DFT results

GGA-PBEsol gives YScAl2N4 in Pmm2 (-3% uniaxial strain along [100]) a conduction-band effective mass of 0.33 m0.

PET-OMat-S (machine-learned potential) predicts that SnWO5 in Cc (-1% uniaxial strain along [010]) has an energy relative to the unstrained structure of 0.368 meV atom⁻¹ and a σ (uniaxial, tension positive) of -0.976 GPa.

GGA-PBEsol predicts that orthorhombic Al1 Ga5 P6 in No. 21 (-1.2% biaxial strain parallel to (001)) has a lowest optical phonon frequency at Γ (imaginary shown as negative) of 94.28 cm⁻¹, a mean high-frequency relative permittivity of 10.16 and a mean long-wavelength refractive index of 3.188.

SevenNet-0 (machine-learned potential) predicts that monoclinic Hf1 N6 Nb5 in No. 12 (-0.75% strain applied along the [100] axis) has an energy relative to the unstrained structure of 0.412 meV atom⁻¹ and a σ (uniaxial, tension positive) of -1.592 GPa.

GGA-PBEsol gives chalcopyrite ZnSiAs2 in I-42d (-2% biaxial strain in the (100) plane) a hole conductivity effective mass (directional harmonic mean) of 0.151 m0 and an energy relative to the unstrained structure of 7.457 meV atom⁻¹.

GGA-PBEsol predicts that cubic As1 Te1 in No. 225 (+1% (001) biaxial strain, out-of-plane dimension fixed) (remark: without LO-TO splitting) has a highest phonon wavenumber at q = 0 (without LO–TO splitting) of 146 cm⁻¹.

r²SCAN predicts that orthorhombic B4 Fe7 Mn1 in No. 35 (remark: doubtful: it includes the strain energy of another functional's geometry) has a ΔH_f of -0.2 eV/atom.

GW (G0W0 from PBEsol) gives rhombohedral H2 Hf1 Mo1 O6 in No. 148 a theoretical E_gap of 2.5 eV.

PBE+D3(BJ) predicts that 2H-SnS₂ (+1% biaxial strain parallel to (0001)) (remark: without LO-TO splitting) has a highest phonon wavenumber at q = 0 (without LO–TO splitting) of 327 cm⁻¹. As measured, unstrained SnS2 (P-3m1) has a highest zone-centre phonon of 339 cm⁻¹ (single crystal, room-temperature far-infrared reflectivity).

GGA-PBEsol predicts that monoclinic Ga3 O6 Sc1 in No. 8 (-3.6% biaxial strain parallel to (001)) has a theoretical smallest direct gap of 3.081 eV.

PBE0@PBE gives RbAuSe in Cmcm a theoretical E_gap of 3.3 eV.

HSE06@PBE predicts that a nanosheet of O1 Tl2 (+1.5% in-plane biaxial strain) has an ionization potential of 5.3 eV.

GGA-PBE gives Cd2In2O5 in P63/mmc (on the lattice of Zn2In2O5) an average nearest-neighbour interatomic distance of 2.092 Å and a mean bond length between the Cd site and its 4 nearest neighbours of 2.118 Å.

DFT-LDA gives monoclinic Ag1 Br4 Sc1 in No. 10 a theoretical E_gap of 1.2 eV.

GGA-PBE predicts that rutile HfO₂ has a mean atomic volume of 13 Å3/atom. Experiment gives HfO2 (P21/c) a volume of 11.53 Å³/atom (diffraction).

MACE-MPA-0 (machine-learned potential) predicts that Li2BiNbO6 in R3 has a lowest optical phonon frequency at Γ (imaginary shown as negative) of 140.7 cm⁻¹.

PET-OMat-S (machine-learned potential) predicts that orthorhombic Mo1 Nb1 P3 Ta1 in No. 38 (remark: without LO-TO splitting) has a highest phonon wavenumber at q = 0 (without LO–TO splitting) of 399 cm⁻¹.

GGA-PBE gives LiPrTl2 in R-3m (-2.4% biaxial strain in the (10-10) plane) a magnetic moment of 0.0 μ_B/atom.

PET-OMAD-S (machine-learned potential) predicts that hexagonal Ge1 Sn1 in No. 194 has a ΔE (vs. R-3m phase) of 44.52 meV atom⁻¹.

MACE-MPA-0 (machine-learned potential) predicts that Nb6InGa in Pm-3 has a VRH shear modulus G of 58.67 GPa, an E_Hill of 150.6 GPa, a single-crystal elastic constant C11 of 204.5 GPa, a single-crystal elastic constant C12 of 71.51 GPa and a single-crystal elastic constant C44 of 53.98 GPa.

GGA-PBEsol predicts that tetragonal C1 N1 V1 Zr1 in No. 123 (remark: doubtful) has a K_0 of 266 GPa.

GGA-PBEsol gives SiSn in P63mc (at 6 GPa) a theoretical E_gap of 0.4 eV.

r²SCAN gives cubic LaAlO3 in Pm-3m (remark: doubtful) a hole conductivity effective mass (directional harmonic mean) of 0.915 m0.

HSE06@PBE predicts that tetragonal Hf1 O6 Sn1 Sr2 in No. 87 (+3% biaxial strain parallel to (001)) has a theoretical E_gap of 5.5 eV.